compound	symmetry	system	functional	remark	result	measured
WRe	Cmmm	+2% biaxial strain in the (100) plane	PBE	doubtful: differences from other cells or methods may come from unequal k-meshes, smearings or other settings	lowest optical-branch frequency at the BZ center (negative for an imaginary mode) 87.51 cm-1	-
rhombohedral Mn3FeSi4	R3	+2% uniaxial deformation along [0001], cell otherwise fixed	MACE-MPA-0 (machine-learned potential)	-	E_strain 4.568 meV atom⁻¹; uniaxial stress (tension positive) 6.232 GPa	-
LaYAl2O6	Imm2	-	MACE-MPA-0+D3(BJ) (machine-learned potential)	-	lowest optical-branch frequency at the BZ center (negative for an imaginary mode) 58.70 cm-1	-
tetragonal ZrNbCN	P4/mmm	-1.5% uniaxial deformation along [001], cell otherwise fixed	r²SCAN	-	calculated band gap 0.00 eV	-
Hf4ZrCN4	R3m	-	PBEsol	-	crystal density 12.49 g cm⁻³; nearest-neighbor distance averaged over all atoms 2.253 Å; unit-cell edge length a 3.201 Å; unit-cell parameter c 39.24 Å; average Zr-site bond length (6 nearest neighbors) 2.284 Å	-
rhombohedral MgGePBi	R3m	-	PBE	-	average volume per atom 26.4 Å3/atom	-
orthorhombic In2O3	Pbcn	sheared by +6.75% between the [010] and [100] axes	revTPSS	doubtful	harmonic average of the effective mass of holes over crystal directions 2.523 m_e	-
tetragonal Cs4K2Fe2O5	P42/mnm	-	r²SCAN	-	net magnetization 0.00 μB/atom	-
MgLa2TiO6	P21/c	+3% biaxial strain in the (001) plane	PBE	-	E_strain 16.53 meV atom⁻¹; mean biaxial stress (tension positive) 6.982 GPa	-
cubic NaCaBr3	Pm-3m	-	LDA	-	electron effective mass m* 0.40 m_e	-
cubic TaNbCo4	F-43m	ISPIN = 1	LDA	-	density of electronic states g(E) within roughly 0.2 eV on either side of the Fermi level 1.540 states/eV per atom; total energy with respect to the ferromagnetically initialised solution 0.00 meV per Co atom	-
monoclinic KSbSe2	P2/c	biaxially strained by -1.5% in the (100) plane	HSE06@PBE	-	calculated min. direct gap 1.828 eV	-
orthorhombic Cu3Ni3In2Sb2	Pmm2	-	PET-OMat-S (machine-learned potential)	-	bulk modulus B0 101 GPa	-
LiNbSO	Pmm2	-	MACE-MPA-0 (machine-learned potential)	-	Hill-averaged shear modulus GH 26.57 GPa; Hill Young's modulus EH 71.91 GPa; Poisson's ratio (Voigt–Reuss–Hill average) 0.353; longitudinal wave speed cL in a polycrystal 5.522 km s⁻¹; polycrystalline transverse sound velocity 2.629 km s⁻¹; θD from elastic constants 349.6 K	-
tetragonal Sn2GeSiO8	I-4	-	PBE	-	calculated min. direct gap 1.304 eV	-
trigonal MgCdZn2S4	P3m1	uniaxially strained by -1.5% along [0001]	PBEsol	-	average volume per atom 21.2 Å3/atom	-
cubic Mg3Zn	Pm-3m	-	PBEsol	-	crystal density 2.909 g cm⁻³; nearest-neighbor distance averaged over all atoms 3.033 Å; unit-cell edge length a 4.290 Å; average Mg-site bond length (12 nearest neighbors) 3.033 Å	Mg3Zn (amorphous): density 2.65 g/cm³ (metallic glass)
BAlN2	P3m1	-	PBEsol	-	average volume per atom 8.2 Å3/atom	-
CsCl-type CsBr	Pm-3m	pressurized to 1.5 GPa	LDA	-	average volume per atom 33.5 Å3/atom	-
hexagonal MnAs	P63/mmc	-	PBE	-	net magnetization 1.26 μB/atom	saturation moment per atom 1.7 μB (hexagonal NiAs-type, single crystal, 0 K, magnetization)
tetragonal Fe3Co2Ni	P4/mmm	-	PBE	doubtful: the average over energy may be far from the value at the Fermi level itself, and can even change the other way	density of electronic states g(E) within roughly 0.2 eV on either side of the Fermi level 1.000 states/eV per atom; spin polarization around the Fermi energy -73.54 %	-
Zn3InAlO6	R3m	-1.2% uniaxial strain along [1-100]	r²SCAN	-	calculated band gap 1.83 eV	-
cubic perovskite BaMoO3	-	-	r2SCAN+rVV10	-	density of electronic states g(E) within roughly 0.2 eV on either side of the Fermi level 0.374 states/eV per atom	-
orthorhombic FeCoPtNi	Pmmm	uniaxially strained by +0.75% along [010]	PBEsol	-	net magnetization 1.40 μB/atom	unstrained Fe0.25Co0.25Ni0.25Pt0.25 (alloy, Fm-3m): saturation moment per atom 1.464 μB (magnetization isotherm at 50 K)
tetragonal Ba2BiNbO6	P4/mmm	pressurized to 7.5 GPa	r2SCAN+D3(BJ)-ATM	-	density of electronic states g(E) within roughly 0.2 eV on either side of the Fermi level 0.130 states/eV per atom	-
monoclinic W3S5Se	Cm	biaxially strained by +1% in the (001) plane	PBE+D3(BJ)	-	average volume per atom 18.1 Å3/atom	-
HfZrGe2S8	P2	-	PBE	-	E_form -0.74 eV per atom	-
MnHgS2	P3m1	-	PBE	not the ground state	net magnetization 1.25 μB/atom	-
Ag2Pb	P6/mmm	-	PBE	-	average volume per atom 22.5 Å3/atom	-
Cd3SeTe2	P3m1	-	GW (G₀W₀@PBE)	-	calculated band gap 0.98 eV	-
CsCl-type ZrRu	-	pressurized to 12 GPa	WC	-	density of electronic states g(E) within roughly 0.2 eV on either side of the Fermi level 0.296 states/eV per atom; mean carrier speed at the Fermi energy 6.633 10⁵ m/s; Drude plasma energy ħω_p averaged over directions 5.183 eV; direction-averaged resistivity scaling figure of merit (ρ0λ) 14.74 10⁻¹⁶ Ω m²	-
monoclinic CdZn3S3Se	Cm	biaxially strained by +0.8% in the (001) plane	Stillinger-Weber (force field)	-	average volume per atom 22.0 Å3/atom	-